DFT results

At the r2SCAN+SOC level, a (0001)-oriented surface of Ta2W (space group P-3m1) (8.5 Å film) shows a surface formation energy of 3.04 J/m^2.
At the optPBE-vdW level, brannerite (UTi2O6) (remark: doubtful: it includes the strain energy of another functional's geometry) shows an E_form of -3.37 eV per atom. When UTi2O6 (C2/m) is measured, the formation enthalpy is -2978 kJ/mol (for the composition U₀.₉₇Ti₂.₀₃O₆, at 298 K, by oxide melt solution calorimetry).
According to DFT (r2SCAN), a (100)-oriented surface of CrCuAl (space group P4/nmm) (8.8 Å film) has an electronic density of states near the Fermi level (within about 0.2 eV) of 0.568 states/eV per atom.
According to DFT (r2SCAN), NbMoCo4 (space group P-3m1) (remark: doubtful) has a highest spin moment of any atom of 1.679 μ_B.
According to r2SCAN+D3(BJ), a neutral Ta-on-Hf antisite defect (Ta(Hf)) (site 1 of 2) in Hf3TaSe8 (space group P-3m1) (36-atom cell) has an electronic density of states near the Fermi level (within about 0.4 eV) of 0.311 states/eV per atom.
At the PBEsol+DMFT level, a (11-20)-oriented surface of BaMnWO6 (space group P312) (7.6 Å film) shows a maximum long-time d-shell magnetic moment in the paramagnetic phase of 2.941 μ_B and a largest instantaneous d-shell moment m_inst of 3.128 μ_B.
According to hybrid DFT (HSE06), a (010)-oriented surface of Cu2SiS2Se (space group Imm2) (16.5 Å film) has an ionization energy of 5.27 eV.
At the DFT (r2SCAN) level, the (101) surface of ZrAu (space group P4/mmm) (9.8 Å film) shows a work function φ of 4.18 eV.
According to DFT (r2SCAN), N substituting for C (site 4 of 7) in Hf4Zr3C7 (space group Cm) (1 in 21) has an electronic density of states near the Fermi level (within about 0.4 eV) of 0.131 states/eV per atom.
According to HSE06+D3, GeAsSe (space group C2/m) has a unit-cell edge length a of 11.69 Å, a lattice parameter b of 3.837 Å, a cell parameter along the c axis of 6.794 Å, a volumetric mass density of 4.951 g/cc, a mean distance to the closest neighbouring atom of 2.403 Å and a lattice parameter β (conventional cell) of 94.46 °. Experimentally, GeAsSe (Pnna) has a density of 5.03 g/cm³ (X-ray density, X-ray diffraction).
According to hybrid DFT (HSE06), the (001) surface of Ge2Si (space group P2/m) (9.7 Å film, hydrogen-capped) has a film thickness t between the outermost non-hydrogen atom centers of 7.158 Å and a closest contact distance among atoms other than hydrogen of 2.359 Å.
According to hybrid DFT (HSE06), a (110)-oriented surface of CaLaZn (space group I4mm) (5.1 Å film) (remark: doubtful: it includes the strain energy of another functional's geometry) has a surface formation energy of 0.68 J/m^2.